DFT results

DFT-PBEsol gives cesium lead fluoride (Cs2PbF6) (space group P-3m1) an incompressibility of 22 GPa.

DFT-r2SCAN predicts that SnMg2SiN4 (space group I-4) has an incompressibility of 158 GPa.

rVV10 gives InSnTe3 (space group P-31m) an incompressibility of 25 GPa.

PET-OMAD-S (machine-learned potential) gives Mo4InC2As (space group P-6m2) an incompressibility of 183 GPa.

MACE-MPA-0 (machine-learned potential) gives GaInAs2O8 (space group C2) an incompressibility of 16 GPa.

SevenNet-0 (machine-learned potential) gives Pb5Se4Te (space group C2/m) an incompressibility of 41 GPa.

PET-OMAD-S (machine-learned potential) predicts that lead selenide (PbSe) (space group P63/mmc) has an incompressibility of 46 GPa. Measurements on PbSe (rock salt, Fm-3m) find a bulk modulus of 47.9 GPa (298 K, high-pressure neutron powder diffraction).

PET-OMAD-S (machine-learned potential) predicts that tantalum niobium vanadium carbide (Ta2Nb3VC3) (space group P3m1) has an incompressibility of 206 GPa.